DFT results

With PBEsol, we obtain for Zn₂Cu₂LaBa (space group #164) a volume of 23 Å³/atom.

Calculations on mercury(II) cyanamide (space group #166) with LDA yield a volume of 13 Å³/atom. Experimentally, HgCN2 (P21/c) has a volume of 15.25 Å³/atom (diffraction).

With HSE06, we obtain for TiV3Rh2Pt2 (space group Fmmm) a volume of 14 Å³/atom.

With r2SCAN, we obtain for Li3MoO3F3 (space group R3) (-2% biaxial strain in the (0001) plane) a volume of 10 Å³/atom.

With HSE12, we obtain for C15 NbCo2 (space group Fd-3m) a volume of 12 Å³/atom. When it is measured, the volume is 12.95 Å³/atom (diffraction).

Calculations on CsCl-type GaRu with PBEsol yield a volume of 13 Å³/atom. Measurements on it find a volume of 13.64 Å³/atom (diffraction).

Calculations on Al₂GaScN₄ (space group #160) with r2SCAN yield a volume of 12 Å³/atom.

Calculations on LiSb₃O₄Cl₂ (space group #38) ((100) in-plane biaxial strain of +1%) with PBEsol yield a volume of 16 Å³/atom.

Calculations on Cu₂SiS₃ (space group #36) ([100] axis strained uniaxially by +2%) with WC yield a volume of 17 Å³/atom.

Calculations on scandium aluminate perovskite with PBEsol yield a volume of 9 Å³/atom. Experiment gives ScAlO3 (Pnma) a volume of 9.30 Å³/atom (293 K, diffraction).

Calculations on Pd₃Cd₂Si (space group #166) with WC yield a volume of 16 Å³/atom.

Calculations on Y2Ag2Sn (space group P2/m) with HSE06 yield a volume of 24 Å³/atom.

Calculations on InAuRa₂O₄ (space group #123) ((110) in-plane biaxial strain of +1.5%) with PBEsol yield a volume of 19 Å³/atom.

Calculations on PB3O6 (space group C2) with PET-OMAD-S (machine-learned potential) yield a volume of 10 Å³/atom.

With HSE06, we obtain for Na₆OSe₂ (space group #164) a volume of 20 Å³/atom.

With Tersoff (force field), we obtain for β-cristobalite silicon dioxide (space group #122) ((100) in-plane biaxial strain of +1.5%) a volume of 16 Å³/atom. As measured, unstrained SiO2 (P3221) has a volume of 13.03 Å³/atom (diffraction).

Calculations on In₂AgLiSe₄ (space group #82) with r2SCAN yield a volume of 27 Å³/atom.

Calculations on Mo₃RuNb₄ (space group #123) with PET-MAD-S 1.6 (machine-learned potential) yield a volume of 17 Å³/atom.

Calculations on BiScO₄ (space group #15) with HSE06 yield a volume of 12 Å³/atom.

Calculations on AlInSiS (space group Cc) with mBEEF yield a volume of 24 Å³/atom.

Calculations on AuCuIn2O4 (space group P-6m2) with PBEsol yield a volume of 14 Å³/atom.

With PET-OMat-S (machine-learned potential), we obtain for delafossite CoPdO₂ ([0001] axis strained uniaxially by +0.5%) a volume of 11 Å³/atom.

Calculations on Ta3Rh5 (space group Cmmm) with SevenNet-0 (machine-learned potential) yield a volume of 16 Å³/atom.

Calculations on AlGa₃P₂As₂ (space group #156) with GFN1-xTB (tight binding) yield a volume of 23 Å³/atom.